{"compound": "Al2CuNaTe4", "space_group": "C2/m, #12", "method": "r2SCAN", "shear modulus [GPa]": 11, "Young's modulus [GPa]": 28}
{"compound": "ramsdellite TiO2", "method": "r2SCAN", "shear modulus [GPa]": 60, "Young's modulus [GPa]": 147, "experimental value": "TiO2 (phase not stated): shear modulus 111.5 GPa (ceramic, pore-free); TiO2 (rutile, P42/mnm): Young's modulus 290 GPa"}
{"compound": "GeTe", "space_group": "R-3m, #166", "method": "r²SCAN+rVV10", "shear modulus [GPa]": 22, "Young's modulus [GPa]": 52, "experimental value": "GeTe (R3m): shear modulus 23.4 GPa (ultrasonic pulse-echo time of flight), Young's modulus 50.9 GPa (resonant ultrasound spectroscopy at room temperature)"}
{"compound": "Hf3HgNd3SbO14", "space_group": "P3121, #152", "method": "r2SCAN", "shear modulus [GPa]": 91, "Young's modulus [GPa]": 233}
{"compound": "Ga2CaAs2", "space_group": "R-3m, #166", "method": "r²SCAN+rVV10", "shear modulus [GPa]": 45, "Young's modulus [GPa]": 109}
{"compound": "Bi2Pb12Se15", "space_group": "I4/m, #87", "method": "r²SCAN+rVV10", "shear modulus [GPa]": 26, "Young's modulus [GPa]": 67}
{"compound": "Ba4NiO5", "space_group": "Immm", "method": "r²SCAN+U", "shear modulus [GPa]": 43, "Young's modulus [GPa]": 110}
{"compound": "bixbyite Ti2O3", "space_group": "Ia-3, #206", "method": "r²SCAN+U", "shear modulus [GPa]": 65, "Young's modulus [GPa]": 175, "experimental value": "Ti2O3 (R-3c): shear modulus 94.5 GPa"}
{"compound": "GaGe6As", "space_group": "I-42m", "method": "r2SCAN", "shear modulus [GPa]": 50, "Young's modulus [GPa]": 121}
{"compound": "Ag2SiO3", "space_group": "P212121, #19", "method": "r2SCAN", "shear modulus [GPa]": 20, "Young's modulus [GPa]": 56}
{"compound": "ScIn2S4", "space_group": "P1", "method": "r²SCAN+rVV10", "shear modulus [GPa]": 21, "Young's modulus [GPa]": 55}
{"compound": "TaMgN2", "space_group": "I41/amd, #141", "method": "r2SCAN", "shear modulus [GPa]": 192, "Young's modulus [GPa]": 464}